C8H4F4N2O (P-1): calculated and measured properties

Volume
- calculated, r²SCAN+rVV10: 9.98 Å³/atom
- lab: 11.01 Å³/atom (296 K, diffraction)